Calculated properties

BAs in P63/mmc, no. 194 | rev-vdW-DF2 (remark: doubtful) | cell parameter along the c axis 7.428 angstrom
Nb4TiN5 in I4/mmm, no. 139, -0.5% (100) biaxial strain | r²SCAN | cell parameter along the c axis 22.05 angstrom | crystal density 7.780 g cm⁻³ | mean nearest-neighbor separation 2.146 angstrom | minimum distance from N to its nearest neighbors 2.041 angstrom | largest N–ligand distance in the first coordination shell 2.275 angstrom | ε_zz (z normal to the (100) plane) 0.428 %
hexagonal ZnTiO3, uniaxially strained by +1.6% along [11-20] | GGA-PBE | cell parameter along the c axis 14.02 angstrom | crystal density 5.003 g cm⁻³ | mean nearest-neighbor separation 1.916 angstrom | minimum distance from Zn to its nearest neighbors 2.033 angstrom | largest Zn–ligand distance in the first coordination shell 2.324 angstrom | average lateral strain -0.514 % [measured: unstrained ZnTiO3 (R-3): a = 5.078, c = 13.924 Å (single crystal, single-crystal X-ray diffraction); unstrained ZnTiO3 (R-3): density 5.16 g/cm³]
LuIn2Ga in P4/mmm, no. 123, uniaxially strained by +1.6% along [100] | GGA-PBEsol | cell parameter along the c axis 4.472 angstrom | crystal density 9.130 g cm⁻³ | mean nearest-neighbor separation 3.106 angstrom | minimum distance from In to its nearest neighbors 3.106 angstrom | largest In–ligand distance in the first coordination shell 3.151 angstrom | average lateral strain -0.442 %
Al2AsSb in P-4m2, no. 115, uniaxially strained by -1% along [100] | GGA-PBEsol | cell parameter along the c axis 5.948 angstrom | crystal density 4.034 g cm⁻³ | mean nearest-neighbor separation 2.527 angstrom | minimum distance from Al to its nearest neighbors 2.493 angstrom | largest Al–ligand distance in the first coordination shell 2.627 angstrom | average lateral strain 0.258 %
spinel LiZnNbO4, +0.5% (100) biaxial strain | GGA-PBEsol | cell parameter along the c axis 8.389 angstrom | crystal density 4.931 g cm⁻³ | mean nearest-neighbor separation 1.933 angstrom | minimum distance from Zn to its nearest neighbors 1.957 angstrom | largest Zn–ligand distance in the first coordination shell 1.975 angstrom | ε_zz (z normal to the (100) plane) -0.401 % [measured: unstrained LiZnNbO4 (spinel, P4122): a = 6.082, c = 8.403 Å]
macedonite (PbTiO3) | GGA-PBEsol (remark: doubtful) | cell parameter along the c axis 4.259 angstrom [measured: a = 3.902, c = 4.147 Å (tetragonal)]
Ag2ZnSnS4 in I-42m, no. 121, +1.6% (100) biaxial strain | GGA-PBEsol | cell parameter along the c axis 12.07 angstrom | crystal density 4.895 g cm⁻³ | mean nearest-neighbor separation 2.398 angstrom | minimum distance from Zn to its nearest neighbors 2.347 angstrom | largest Zn–ligand distance in the first coordination shell 2.347 angstrom | ε_zz (z normal to the (100) plane) -2.478 % [measured: unstrained Ag2ZnSnS4 (pirquitasite, I-4): density 4.822 g/cm³ (calculated from X-ray cell, X-ray diffraction); unstrained Ag2ZnSnS4 (pirquitasite, stannite type, I-42m): a = 5.786, c = 10.829 Å]
BaCaTi2O6 in P4/mmm, no. 123, uniaxially strained by +2.25% along [100] | GGA-PBEsol | cell parameter along the c axis 7.780 angstrom | crystal density 5.052 g cm⁻³ | mean nearest-neighbor separation 2.102 angstrom | minimum distance from Ca to its nearest neighbors 2.667 angstrom | largest Ca–ligand distance in the first coordination shell 2.793 angstrom | average lateral strain -0.553 %
hcp Cu in P63/mmc, +2.25% biaxial strain in the (10-10) plane | GGA-PBEsol | cell parameter along the c axis 4.214 angstrom | crystal density 9.080 g cm⁻³ | mean nearest-neighbor separation 2.497 angstrom | minimum distance from Cu to its nearest neighbors 2.497 angstrom | largest Cu–ligand distance in the first coordination shell 2.580 angstrom | ε_zz (z normal to the (10-10) plane) -2.179 % [measured: unstrained Cu (Fm-3m): density 8.96 g/cm³ (at STP)]
MgGe2HfO5 in P3m1 | r2SCAN+rVV10 (remark: doubtful) | cell parameter along the c axis 15.35 angstrom
CdZnS2 in R3m, -1.5% biaxial strain in the (10-10) plane | GGA-PBEsol | cell parameter along the c axis 19.26 angstrom | crystal density 4.649 g cm⁻³ | mean nearest-neighbor separation 2.357 angstrom | minimum distance from S to its nearest neighbors 2.296 angstrom | largest S–ligand distance in the first coordination shell 2.495 angstrom | ε_zz (z normal to the (10-10) plane) 1.567 %
Cu2HfWO6 in R-3 | GGA-PBEsol (remark: doubtful) | cell parameter along the c axis 14.23 angstrom | average nearest-neighbor distance at the 6-coordinate Hf site 2.092 angstrom
TlGaF4 in I-4m2, no. 119 | GGA-PBE (remark: doubtful) | cell parameter along the c axis 3.894 angstrom | average nearest-neighbor distance at the 8-coordinate Tl site 2.999 angstrom
Al7Te10 in R32, no. 155, +1% (10-10) biaxial strain | GGA-PBEsol | cell parameter along the c axis 18.06 angstrom | crystal density 4.475 g cm⁻³ | mean nearest-neighbor separation 2.612 angstrom | minimum distance from Al to its nearest neighbors 2.565 angstrom | largest Al–ligand distance in the first coordination shell 2.687 angstrom | ε_zz (z normal to the (10-10) plane) -0.545 % [measured: unstrained Al7Te10 (R32): a = 14.395, c = 17.932 Å (crystal structure determination)]
BiIn3O6 in R3, no. 146, uniaxially strained by +2% along [11-20] | GGA-PBE | cell parameter along the c axis 14.90 angstrom | crystal density 7.590 g cm⁻³ | mean nearest-neighbor separation 2.190 angstrom | minimum distance from In to its nearest neighbors 2.145 angstrom | largest In–ligand distance in the first coordination shell 2.337 angstrom | average lateral strain -0.716 %
AlIn3O6 in R3, no. 146, -2.4% (11-20) biaxial strain | GGA-PBE | cell parameter along the c axis 13.92 angstrom | crystal density 6.676 g cm⁻³ | mean nearest-neighbor separation 1.993 angstrom | minimum distance from O to its nearest neighbors 1.899 angstrom | largest O–ligand distance in the first coordination shell 2.329 angstrom | ε_zz (z normal to the (11-20) plane) 1.970 %
SnPb4SSe4 in I4mm, no. 107, uniaxially strained by -1% along [100] | rev-vdW-DF2 | cell parameter along the c axis 30.50 angstrom | crystal density 7.601 g cm⁻³ | mean nearest-neighbor separation 3.017 angstrom | minimum distance from Pb to its nearest neighbors 2.979 angstrom | largest Pb–ligand distance in the first coordination shell 3.144 angstrom | average lateral strain 0.328 %
HgZnSTe in R3m, no. 160, uniaxially strained by +0.5% along [11-20] | GGA-PBE | cell parameter along the c axis 42.84 angstrom | crystal density 6.290 g cm⁻³ | mean nearest-neighbor separation 2.568 angstrom | minimum distance from Te to its nearest neighbors 2.666 angstrom | largest Te–ligand distance in the first coordination shell 2.808 angstrom | average lateral strain -0.188 %
corundum-type In2O3 in R-3c, no. 167, -1% (10-10) biaxial strain | GGA-PBE | cell parameter along the c axis 14.62 angstrom | crystal density 7.020 g cm⁻³ | mean nearest-neighbor separation 2.146 angstrom | minimum distance from In to its nearest neighbors 2.143 angstrom | largest In–ligand distance in the first coordination shell 2.297 angstrom | ε_zz (z normal to the (10-10) plane) 0.929 % [measured: unstrained In2O3 (R-3c): a = 5.483, c = 14.493 Å (powder XRD); unstrained In2O3 (hexagonal, R-3c): density 7.311 g/cm³]
LaPd2Ga3 in P6/mmm, no. 191, -1.2% (10-10) biaxial strain | r²SCAN | cell parameter along the c axis 4.253 angstrom | crystal density 8.587 g cm⁻³ | mean nearest-neighbor separation 2.719 angstrom | minimum distance from Pd to its nearest neighbors 2.637 angstrom | largest Pd–ligand distance in the first coordination shell 2.651 angstrom | ε_zz (z normal to the (10-10) plane) 1.041 % [measured: unstrained LaPd2Ga3 (P6/mmm): a = 5.444, c = 4.276 Å (diffraction)]
zircon-type HfSiO4, uniaxially strained by +3.6% along [100] | GGA-PBE | cell parameter along the c axis 5.956 angstrom | crystal density 6.602 g cm⁻³ | mean nearest-neighbor separation 1.726 angstrom | minimum distance from O to its nearest neighbors 1.643 angstrom | largest O–ligand distance in the first coordination shell 1.644 angstrom | average lateral strain -0.538 % [measured: HfSiO4 (zircon-type tetragonal, I41/amd): a = 6.571, c = 5.972 Å (ceramic, 300 K, X-ray diffraction); unstrained HfSiO4 (tetragonal, I41/amd): density 7 g/cm³ (298 K)]
YRu3Si2 in P6/mmm, no. 191, -1.5% (10-10) biaxial strain | GGA-PBEsol | cell parameter along the c axis 3.568 angstrom | crystal density 8.015 g cm⁻³ | mean nearest-neighbor separation 2.509 angstrom | minimum distance from Si to its nearest neighbors 2.381 angstrom | largest Si–ligand distance in the first coordination shell 2.393 angstrom | ε_zz (z normal to the (10-10) plane) 1.523 %
Hf3ZrO8 in P-4m2, no. 115, +1% (100) biaxial strain | GGA-PBEsol | cell parameter along the c axis 10.41 angstrom | crystal density 9.429 g cm⁻³ | mean nearest-neighbor separation 2.064 angstrom | minimum distance from Hf to its nearest neighbors 2.056 angstrom | largest Hf–ligand distance in the first coordination shell 2.074 angstrom | ε_zz (z normal to the (100) plane) -0.776 %
Mn4SiGe3 in R3, no. 146, +1.5% (11-20) biaxial strain | GGA-PBE | cell parameter along the c axis 8.211 angstrom | crystal density 7.269 g cm⁻³ | mean nearest-neighbor separation 2.405 angstrom | minimum distance from Ge to its nearest neighbors 2.406 angstrom | largest Ge–ligand distance in the first coordination shell 2.981 angstrom | ε_zz (z normal to the (11-20) plane) -1.042 %
Mg3ZnO4 in R-3m, no. 166, uniaxially strained by -0.5% along [11-20] | GGA-PBE | cell parameter along the c axis 29.59 angstrom | crystal density 4.316 g cm⁻³ | mean nearest-neighbor separation 2.124 angstrom | minimum distance from Zn to its nearest neighbors 2.157 angstrom | largest Zn–ligand distance in the first coordination shell 2.172 angstrom | average lateral strain 0.113 %
Pb2TiTaO6 in P4/mmm, no. 123, uniaxially strained by -0.5% along [100] | GGA-PBEsol | cell parameter along the c axis 7.997 angstrom | crystal density 9.683 g cm⁻³ | mean nearest-neighbor separation 2.131 angstrom | minimum distance from Pb to its nearest neighbors 2.688 angstrom | largest Pb–ligand distance in the first coordination shell 2.961 angstrom | average lateral strain 0.126 %
LiBiSe3 in R-3c, no. 167 | GGA-PBEsol (remark: doubtful) | cell parameter along the c axis 14.03 angstrom
Fe5Pt3Ni2 in P4/mmm, no. 123, uniaxially strained by +1.5% along [100] | GGA-PBEsol | cell parameter along the c axis 17.90 angstrom | crystal density 12.94 g cm⁻³ | mean nearest-neighbor separation 2.550 angstrom | minimum distance from Ni to its nearest neighbors 2.493 angstrom | largest Ni–ligand distance in the first coordination shell 2.671 angstrom | average lateral strain -0.397 %
CuCl in I41/amd, no. 141, uniaxially strained by +0.8% along [100] | GGA-PBEsol | cell parameter along the c axis 8.789 angstrom | crystal density 4.055 g cm⁻³ | mean nearest-neighbor separation 2.124 angstrom | minimum distance from Cu to its nearest neighbors 2.124 angstrom | largest Cu–ligand distance in the first coordination shell 2.124 angstrom | average lateral strain -0.246 % [measured: unstrained CuCl (nantokite, F-43m): density 4.14 g/cm³ (measured specific gravity)]
LuAlO3 in P63/mmc | r²SCAN (remark: doubtful) | cell parameter along the c axis 11.49 angstrom [measured: a = 3.614, c = 10.5 Å]
LiPtF6 in R-3, +1.5% biaxial strain in the (0001) plane | GGA-PBEsol | cell parameter along the c axis 13.38 angstrom | crystal density 5.248 g cm⁻³ | mean nearest-neighbor separation 1.918 angstrom | minimum distance from Pt to its nearest neighbors 1.905 angstrom | largest Pt–ligand distance in the first coordination shell 1.905 angstrom | ε_zz (z normal to the (0001) plane) -0.848 % [measured: unstrained LiPtF6 (R-3): c = 13.592 Å (single crystal, 100 K, single-crystal X-ray diffraction)]